Simulation summary

formula & symmetry & measured & functional & result \\
\hline
Cs3PbF5 & Pm, monoclinic & - & hybrid DFT (HSE06) & calculated Eg^dir 5.76 eV \\
SrCrHO2 & Pmma, orthorhombic & - & DFT-PBE & formation energy per atom -1.80 eV per atom \\
LaNi4Ga2As2 & I4/mmm, tetragonal & - & DFT (r2SCAN) & formation energy per atom -0.63 eV per atom \\
BaAs2O6 & P-31m & - & r²SCAN+rVV10 & calculated band gap 4.33 eV \\
YZrBSe & P63mc, hexagonal & - & DFT-PBE & formation energy per atom -1.01 eV per atom \\
CoPd8 & I4/mmm, tetragonal & - & DFT (r2SCAN) & magnetic moment 0.52 μB per atom \\
Gd4Pd9Sn3 & Pm-3m, cubic & - & DFT (r2SCAN) & formation energy per atom -0.77 eV per atom \\
CrF2 & C2/m & CrF2 (P21/c): ordered moment 3.6 μB (for Cr, give or take 0.2, at 1.9 K, by neutron diffraction, on a powder) & DFT-PBE & maximum local magnetic moment 2.59 μB; magnetization 0.00 T; energetic preference for ferromagnetism over the lowest-lying alternative ordering -397 meV per magnetic atom \\
Ti3MoB2 & Amm2 & - & DFT (r2SCAN) & mass density 5.82 g/cc; energy of cohesion 5.91 eV per atom; electronic density of states at the Fermi level N(EF) 0.79 per eV per atom \\
LiGdF4 & I41/a & - & r²SCAN+rVV10 & mean atomic volume 12.2 Å³/atom \\
ordered ZnTe0.5S0.5 & Pmc21, orthorhombic & - & DFT (r2SCAN) & electronic contribution to the dielectric constant from r2SCAN 6.64 \\
Ti4V2Cu3 & I4/mmm, tetragonal & - & DFT-PBE & mass density 6.15 g/cc; formation energy ΔEcp relative to the most competing phases 44 meV atom⁻¹; energy of cohesion 4.78 eV per atom; electronic density of states at the Fermi level N(EF) 1.19 per eV per atom \\
LiB & C2/m & - & DFT (r2SCAN) & mass density 1.40 g/cc; energy of cohesion 3.91 eV per atom; electronic density of states at the Fermi level N(EF) 0.149 per eV per atom \\
Rb2ReI6 & Fm-3m, cubic & - & DFT (r2SCAN) & r2SCAN saturation magnetization μ_0M_s 0.00 T \\
LiPrOSe & P4/nmm, tetragonal & - & DFT-PBE & mass density 5.33 g/cc; formation energy ΔEcp relative to the most competing phases -4 meV atom⁻¹ \\
Co13Ni10B6 & Fm-3m, cubic & - & DFT (r2SCAN) & maximum local magnetic moment 1.96 μB; magnetization 0.97 T; absolute spin polarisation at the Fermi level 60 %; energetic preference for ferromagnetism over the lowest-lying alternative ordering 38 meV per magnetic atom \\
KTaN2 & P63/mmc & - & DFT (r2SCAN) & magnetic moment 0.00 μB per atom \\
Sr2C3ON4(CO3) & P1, triclinic & - & hybrid DFT (HSE06) & calculated Eg^dir 3.78 eV \\
GdMg4Pt3 & Immm, orthorhombic & - & DFT (r2SCAN) & mean atomic volume 19.3 Å³/atom \\
RbKSiF6 & P4/nmm, tetragonal & - & DD-r²SCANH with spin-orbit coupling & calculated band gap 14.12 eV \\
NaY(CO3)2 & P-4m2, tetragonal & - & DFT (r2SCAN) & calculated band gap 5.89 eV \\
Cr11WO18 & P3, trigonal & - & r²SCAN+U & mass density 5.83 g/cc; formation energy ΔEcp relative to the most competing phases 34 meV atom⁻¹ \\
CuMoI4 & Pmc21, orthorhombic & - & r²SCAN+rVV10 & magnetic moment 0.00 μB per atom \\
ZnCr2O2Cl4 & Cm & - & r²SCAN+rVV10 & calculated band gap 1.64 eV \\